Simulation summary

r²SCAN+rVV10 predicts that NdCoGe in P4/nmm has a volume of 19.8 Å³ per atom. Measurements on it find a volume of 19.38 Å³/atom (diffraction).

r2SCAN predicts that Ti5MoSb3 in P63/mcm has a bulk modulus of 127 GPa.

r2SCAN predicts that MnFeSn4 in P4/m has a net moment of 0.00 μB per atom.

r²SCAN, against HSE06's band edges predicts that copper in an interstitial position (Cu(i)) in Bi2BeTa2O9 in Cc has a defect's donor level, below the conduction-band bottom of 0.76 eV, a defect's acceptor level, above the valence-band top of 3.39 eV and a defect's deepest level, from the nearer band edge of 1.42 eV.

the study of adsorption in HSE06 (starting from r²SCAN's structures) predicts that a (110)-oriented D03 Cu3Al surface has an adsorption energy of COOH by HSE06 of -0.74 eV, an adsorption energy of COOH less that of HCOO by HSE06 of 0.94 eV and an adsorption energy of HCOO by HSE06 of -1.68 eV.

r2SCAN gives the (30-31) surface of KPt5 in P6/mmm a work function of 4.48 eV.

r²SCAN+rVV10 predicts that CsTh2As3 in P63/mmc has an energy of the cheapest swap of two unlike atoms of 4.23 eV.

PBEsol gives the (413) surface of Li4Ta3Mo4Re3N16 in Amm2 (remark: may be polar) a surface energy of 2.39 J/m².